When Mo3Al3Si2Ge (C2, monoclinic) is calculated with DFT-r2SCAN, the average DOS within approximately ±0.4 eV of the Fermi level is 0.431 states/eV per atom and the enthalpy of mixing ΔH_mix from the P3212 end members MoAlGe and MoAlSi is 3.018 meV atom⁻¹.
When TiP-type zirconium monoarsenide (P6_3/mmc, hexagonal) is calculated with DFT-PBEsol, the a-axis lattice constant is 3.785 Å, the lattice parameter c is 12.84 Å, the ρ_calc is 6.926 g cm⁻³, the mean nearest-neighbor separation is 2.680 Å and the shortest nearest-neighbor distance is 2.648 Å. When it is measured, a = 3.805 Å (powder X-ray diffraction).
When Ga5AlP5N (Cm, monoclinic) is calculated with PBEsol+D3 (remark: doubtful: it includes the strain energy of another functional's geometry), the enthalpy of formation is -0.39 eV/atom.
When Bi substituting for Si (next to 2 Mo, 5 Si and 3 W) in W2MoSi6 (C2/m) (1 in 30) is calculated with DFT-PBEsol, the average DOS within approximately ±0.4 eV of the Fermi level is 0.150 states/eV per atom.
When a freestanding sheet of 2H-WSSe (1 layer) is calculated with r2SCAN+D3(BJ), the electron band mass is 0.33 mₑ.
When Si substituting for As in Ag3AsO4 (P-43n) (1 in 4) is calculated with rev-vdW-DF2 (remark: doubtful), the average DOS within approximately ±0.4 eV of the Fermi level is 0.209 states/eV per atom.
We ran DFT-PBEsol on the (001) face of silicon(IV) sulfide (SiS2) (Pa-3, cubic) (5.7 Å film) (remark: doubtful: the cells may differ in a second way, such as a distortion that only some of them made, so their differences needn't come from the stated change) and found that its ionization energy is 6.21 eV.
When a (0001)-oriented film of tantalum digermanide (TaGe2) (about 9 Å thick, with Si for the outermost Ge) is calculated with DFT (LDA), the electron work function is 4.65 eV.
We ran r2SCAN+rVV10 on LuOs2Si2(100) (I4/mmm, tetragonal) (8.2 Å film) (remark: doubtful: it includes the strain energy of another functional's geometry) and found that its γ_surf is 2.87 J/m^2.
We ran PET-OMat-S (machine-learned potential) on a manganese dopant on a chromium site in TiCrN2 (P4/mmm, tetragonal) (1 in 8) and found that its ΔE_sub is 0.27 eV.
We ran DFT (LDA) on a magnesium dopant on a silver site (site 2 of 2) in Ag3Cu3N2 (P-4m2, tetragonal) (1 in 12) and found that its calculated maximum gap around the Fermi energy is 0.480 eV and its calculated E_LUMO − E_HOMO is 0.000 eV.
When a neutral oxygen vacancy in rutile-type zirconium oxide (24-atom cell, O-rich) is calculated with MACE-MPA-0 (machine-learned potential), the formation enthalpy is 6.02 eV.
We ran DFT-PBE on a sheet of W2MoReSe4S4 (remark: doubtful: it includes the strain energy of another functional's geometry) and found that its enthalpy of formation is -0.57 eV/atom.
When Se substituting for S in zinc-blende ZnS (F-43m) (1 in 16) is calculated with PET-OMAD-S (machine-learned potential), the ΔE_sub is 0.37 eV.
We ran DFT-r2SCAN on AlIn5N6 (P31m, trigonal) and found that its highest zone-center phonon frequency of the computed cell is 668.5 cm-1 and its enthalpy of mixing ΔH_mix from the P63mc end members AlN and InN is 18.75 meV atom⁻¹.
We ran DFT-PBE on Nb substituting for W (site 1 of 2) in W3MoSi8 (P2/m) (1 in 6) and found that its average DOS within approximately ±0.4 eV of the Fermi level is 0.183 states/eV per atom.
We ran DFT-PBEsol on the (001) surface of VW2Si6 (Immm) (4.8 Å film) and found that its mean nearest-neighbor separation is 2.526 Å, its vertical distance between the film's topmost and bottommost nuclei is 3.007 Å and its shortest nearest-neighbor distance is 2.513 Å.
We ran DFT-PBEsol on the (110) face of disodium acetylide (NaC) (I4_1/acd, tetragonal) (4.7 Å film) and found that its γ_surf is 0.41 J/m^2.
When molysite (FeCl3) (R-3) is calculated with rVV10 (remark: not the ground state), the mean atomic volume is 23.2 Å³/atom. In the lab, it shows a volume of 23.04 Å³/atom (diffraction).
When the (001) face of tin(IV) selenide (SnSe2) (Fd-3m, cubic) (5.5 Å film) is calculated with PBEsol+D3(BJ), the calculated band gap E_g is 0.54 eV. In the lab, SnSe2 (P-3m1) shows a band gap of 1.03 eV (n-type).
We ran DFT-HSE06 on AgCu3O2(0001) (R-3m, rhombohedral) (12.3 Å film) and found that its electron affinity is 4.14 eV.
When AlGa2B3P6 (Cm, monoclinic) is calculated with DFT-PBE, the enthalpy of formation is -0.18 eV/atom.
We ran DFT-PBEsol on the (110) surface of KF (Fm-3m) (3.8 Å film) and found that its mean nearest-neighbor separation is 2.456 Å, its vertical distance between the film's topmost and bottommost nuclei is 1.680 Å and its shortest nearest-neighbor distance is 2.456 Å.
We ran SevenNet-l3i5 (machine-learned potential) on TiSiCO6 (P2, monoclinic) and found that its highest zone-center phonon frequency of the computed cell is 1186 cm-1.